According to PBE, cubic antiperovskite Ba3NBi has a volume of 34.7 Å³ per atom. According to RPBE, chalcopyrite AlCuS2 (#122) has a volume of 19.3 Å³ per atom. In experiments on it, the volume is 18.57 Å³/atom (diffraction). According to TPSS, AlPS4 (#82) has a volume of 23.3 Å³ per atom. Measurements on AlPS4 (P222) find a volume of 23.99 Å³/atom (diffraction). At the PET-OMat-S+D3(BJ) (machine-learned potential) level, Al6Se5S (#8) shows a volume of 24.0 Å³ per atom. At the PBEsol level, ilmenite AgSbO3 shows a volume of 13.6 Å³ per atom. When AgSbO3 (Fd-3m) is measured, the volume is 13.44 Å³/atom (298 K, diffraction). According to Tersoff (force field), 33R-SiC (#160) (uniaxial strain ε = +0.8% along [0001]) has a volume of 10.2 Å³ per atom. As measured, unstrained SiC (P3m1) has a volume of 10.33 Å³/atom (diffraction). At the PBEsol level, RuCo3Si8 (#65) shows a volume of 13.1 Å³ per atom. According to PBEsol, Cd3Y (#225) has a volume of 21.9 Å³ per atom. When Cd3Y (Fm-3m) is measured, the volume is 25.45 Å³/atom (diffraction). According to PBE, MnSeO4 (#63) (treated as non-magnetic) has a volume of 12.2 Å³ per atom. In the lab, MnSeO4 (Pnma) shows a volume of 13.39 Å³/atom (diffraction). At the PET-OMat-S (machine-learned potential) level, Hf2Si2Ge3C (Fmm2) shows a volume of 18.9 Å³ per atom. At the vdW-DF-cx level, W3HfC2 (#194) (+2% isotropic strain within the (0001) plane) shows a volume of 13.6 Å³ per atom. According to PBE, AlGaO3 (#8) (uniaxial strain ε = +1.5% along [100]) has a volume of 10.4 Å³ per atom. According to PBEsol, ScSbSeTe2 (#44) has a volume of 27.3 Å³ per atom. At the PBEsol level, TaN (P63/mmc) shows a volume of 10.5 Å³ per atom. When it is measured, the volume is 9.89 Å³/atom (diffraction). According to PBEsol, PbGe4S5 (#139) has a volume of 20.8 Å³ per atom. At the optB88-vdW level, CsCl-type RbBr shows a volume of 34.5 Å³ per atom. In the lab, RbBr (Fm-3m) shows a volume of 40.65 Å³/atom (diffraction). At the PBEsol level, Nb3TaAs2Sb2 (#8) shows a volume of 18.9 Å³ per atom. According to CHGNet 0.3.0 (machine-learned potential), Al2FeLa3O9 (#123) has a volume of 11.5 Å³ per atom. At the MACE-MPA-0 (machine-learned potential) level, Co3Fe3Si2 (#160) shows a volume of 11.1 Å³ per atom. At the MACE-MPA-0+D3(BJ) (machine-learned potential) level, hexagonal Gd2O3 (P-3m1) (-1% uniaxial strain along [11-20]) shows a volume of 14.1 Å³ per atom. In the lab, unstrained Gd2O3 (Ia-3) shows a volume of 15.70 Å³/atom (diffraction). According to PBE+D3(BJ), ordered Hf0.2Ti0.8Se2 (#164) (external pressure of 3 GPa) has a volume of 20.0 Å³ per atom. At the PBE+D3(BJ) level, ordered WSe1.5Te0.5 (#11) shows a volume of 21.1 Å³ per atom. At the r2SCAN+rVV10 level, AlP (#194) shows a volume of 25.7 Å³ per atom. At the PBEsol level, spinel Cr2HgS4 shows a volume of 18.8 Å³ per atom. According to SevenNet-l3i5 (machine-learned potential), ordered Zr0.75Hf0.25O2 (#15) has a volume of 11.6 Å³ per atom. At the RPBE level, ordered ZnSe0.5Te0.5 (#160) shows a volume of 28.8 Å³ per atom. At the rev-vdW-DF2 level, AuLiB2C2 (#164) shows a volume of 10.4 Å³ per atom. According to LDA, TaBiSr2O6 (#38) has a volume of 16.0 Å³ per atom. At the LDA level, IrLiCs2C6N6 (#225) shows a volume of 17.9 Å³ per atom. Measurements on it find a volume of 19.25 Å³/atom (diffraction). According to r2SCAN, GaIn5PAs5 (#156) has a volume of 27.1 Å³ per atom. At the GFN1-xTB (tight binding) level, Ti4CN3 (C2/m) (+1.6% uniaxial strain along [100]) shows a volume of 9.4 Å³ per atom. At the LDA level, Zn5Ca (#191) shows a volume of 15.9 Å³ per atom.